Simulation summary

RuCo in Pm-3m / r²SCAN / electronic DOS in a window of about ±0.2 eV centered on the Fermi energy: 1.261 states/eV per atom / mean carrier speed at the Fermi energy: 4.123 10⁵ m/s / spin polarisation near the Fermi level: 14.31 % / largest atomic spin magnetic moment: 2.130 μB
FeCo2PtNi4 in P-4m2 / RPBE / formation enthalpy: -0.06 eV atom⁻¹
α-cristobalite germanium(IV) oxide in #92, ε_biax = -2.4% in the (001) plane, all other strains zero / r²SCAN / theoretical bandgap energy: 3.74 eV [experiment: unstrained GeO2 (rutile, P42/mnm): band gap 4.68 eV (10 K, optical absorption)]
cubic GeCo in #221, without spin polarization / GGA-PBE (remark: doubtful) / electronic DOS in a window of about ±0.4 eV centered on the Fermi energy: 1.044 states/eV per atom
tetragonal LiAuSb in #93 / PET-OMAD-S (machine-learned potential) / formation enthalpy: -0.19 eV atom⁻¹
trigonal CdZn2SSe2 in #156 / GGA-PBEsol (remark: doubtful) / static dielectric constant κ: 10.3
hexagonal Au2AgPd in #187 / SevenNet-l3i5 (machine-learned potential) / arithmetic mean of the Voigt and Reuss shear moduli: 28.99 GPa / polycrystalline Young's modulus (Hill): 81.54 GPa / stiffness matrix element C11: 179.7 GPa / stiffness matrix element C12: 125.9 GPa / stiffness matrix element C13: 120.5 GPa / stiffness matrix element C33: 216.2 GPa
hexagonal WReS4 in #187, P = 4.5 GPa / rev-vdW-DF2 / volume change: -7.436 %
HgZnTe2 in R3m, on the lattice of CdZnTe2 / PET-MAD-S 1.6 (machine-learned potential) / stiffness matrix element C44: 16.11 GPa / polycrystalline Poisson's ratio ν (Hill average): 0.322 / longitudinal sound velocity v_l (polycrystalline): 3.134 km/s / polycrystalline transverse sound velocity: 1.606 km/s / Debye temperature (elastic): 169.1 K
cubic KSrLaWO6 in #216 / revPBE / theoretical bandgap energy: 2.58 eV
antifluorite dimagnesium stannide in #225 / r²SCAN / V/N: 25.7 Å³ per atom [experiment: volume 25.73 Å³/atom (diffraction)]
trigonal ordered Mg0.25Zn0.75O in #156, +3% uniaxial deformation along [0001] / LDA / theoretical bandgap energy: 1.04 eV [experiment: Mg0.25Zn0.75O (alloy, wurtzite, P63mc): band gap 3.8 eV (film, 300 K, optical absorption)]